Computed values

Within r2SCAN+rVV10, GaInSe3 (Cmc21) (remark: doubtful: it includes the strain energy of another functional's geometry) is found to have a formation energy of -0.7 eV/atom.
When unstrained NTi (Fm-3m) is measured, the resistivity is 21.7 μΩ cm (bulk). Within DFT-PBEsol, rock-salt NTi (+0.5% biaxial strain parallel to (001)) is found to have a resistivity at 300 K of 15 μΩ cm.
Se5Sn3Te (R3) was studied in r2SCAN+rVV10 (remark: doubtful: it relaxed to a cell whose proportions differ from the given one's by over 8%), where its volume equals 27 Å³/atom.
Al4MoW (Cmmm) was studied in rev-vdW-DF2, where its volume equals 15 Å³/atom.
MgLa2VO6 (R-3) was studied in DFT-r2SCAN, where its largest spin moment on one atom equals 0.832 μB.
Within DFT-PBEsol, Cs3LaLu2S6 (Cm) (remark: without LO-TO splitting) is found to have a highest zone-center phonon of 265 cm-1.
Within DFT-PBEsol, La2O2PPd2Sb (P4mm) (at the lattice parameters of La2Pd2PAsO2) is found to have a mean distance to the nearest neighbour of 2.391 Å and a mean distance from the Sb site to its 4 nearest neighbours of 2.615 Å.
Within r2SCAN+SOC, PtSnY (P63mc) is found to have a formation energy of -1.1 eV/atom.
Within PET-OMAD-S (machine-learned potential), IrLa2Mg4Pd (Amm2) (at the lattice parameters of La2PdIrIn4) is found to have a lowest optical phonon at the zone centre (negative if imaginary) of -121.4 cm⁻¹.
Within DFT-r2SCAN, Zr2RuSi2 (P4/mbm) is found to have a formation energy of -1.0 eV/atom.
AlInSb2 (R3m) was studied in DFT-PBEsol, where its lowest optical phonon at the zone centre (negative if imaginary) equals 28.92 cm⁻¹.
Al3NP2 (P-4m2) (+1.5% uniaxial strain along [001]) was studied in r2SCANh, where its computed band gap equals 1.1 eV.
Ni3Sn4 (C2/m) (at a pressure of 20 GPa) was studied in DFT-PBEsol, where its density of states within about 0.2 eV of the Fermi level equals 0.339 states/eV per atom.
Within DFT (LDA), Ga6ScY2 (P6/mmm) is found to have a density of states within about 0.2 eV of the Fermi level of 0.455 states/eV per atom.
Within DFT-r2SCAN, Na3Ag2AuF6 (C2/m) is found to have a lattice constant a of 5.616 Å, a lattice constant b of 9.709 Å, a lattice constant c of 6.821 Å, a density of 5.525 g/cm³, a mean distance to the nearest neighbour of 2.090 Å and a β of the conventional cell of 105.7 °.
Mg3O4Zn (P4/mmm) was studied in HSE12, where its computed smallest direct gap equals 5.886 eV.
Within DFT-HSE06, Bi2O2Se (I4/mmm) (at a pressure of 2.5 GPa) is found to have a computed smallest direct gap of 2.276 eV.
Hg4NiRh (I4/mmm) was studied in PBEsol+DMFT, where its largest lasting moment of a d shell in the paramagnet equals 0.109 μB, its largest instantaneous moment of a d shell equals 1.047 μB and its mass enhancement of the quasiparticles equals 1.267.
In the lab, CuInSe2 (I-42d) shows a highest zone-centre phonon of 212 cm⁻¹ (unpolarised far-infrared reflectivity). CuInSe2 (P-4m2) was studied in DFT-PBEsol (remark: without LO-TO splitting), where its highest zone-center phonon equals 207 cm-1.
Within PET-OMAD-S (machine-learned potential), Hg2MgTe5Zn2 (Imm2) is found to have a volume of 32 Å³/atom.
Pb3Sn3Se2Te4 (C2/m) (+3% biaxial strain in the (010) plane, other dimensions held) was studied in SevenNet-0 (machine-learned potential) (remark: without LO-TO splitting), where its highest zone-center phonon equals 127 cm-1.
Within DFT-r2SCAN, AlBiNb6 (Pm-3) is found to have a volume of 18 Å³/atom.
Ge5Si3 (Cm) was studied in SG4, where its formation energy equals 0.0 eV/atom.
Within DFT-r2SCAN, CaO7Sn2Zr (C2) is found to have a mean distance from the Sn site to its 4 nearest neighbours of 1.966 Å.
ZrWN2 (P-6) was studied in PET-MAD-S 1.6 (machine-learned potential), where its elastic constant C44 equals 170.4 GPa, its Poisson's ratio (Hill average) equals 0.273, its longitudinal speed of sound in a polycrystal equals 6.729 km/s, its transverse speed of sound in a polycrystal equals 3.760 km/s and its elastic Debye temperature equals 547.8 K.
Within HISS+SOC, CsHS (P21/m) (at the lattice parameters of RbHS) is found to have a computed band gap of 4.8 eV.
Within DFT-PBEsol, EuHO (R-3m) (-3% biaxial strain parallel to (0001)) is found to have a lattice constant a of 3.702 Å, a lattice constant c of 19.21 Å, a density of 7.383 g/cm³, a mean distance to the nearest neighbour of 2.264 Å, a shortest distance from O to its first shell of neighbours of 2.217 Å and a longest distance from O to its first shell of neighbours of 2.389 Å.
Within rev-vdW-DF2, GeSSe (Pmn21) (remark: doubtful: it includes the strain energy of another functional's geometry) is found to have a formation energy of -0.2 eV/atom.
F6NaOs (R-3) was studied in DFT-r2SCAN (remark: doubtful), where its electron effective mass equals 5.75 m_e.
Within PET-OMAD-S+D3(BJ) (machine-learned potential), AuPS2 (Cm) is found to have a volume of 19 Å³/atom.
CCuNb2S2 (P3m1) (-1.5% biaxial strain parallel to (11-20)) was studied in r2SCAN+SOC, where its volume equals 14 Å³/atom.
Ge3Pt2Si (P3m1) was studied in DFT-PBEsol, where its density of states within about 0.2 eV of the Fermi level equals 0.406 states/eV per atom.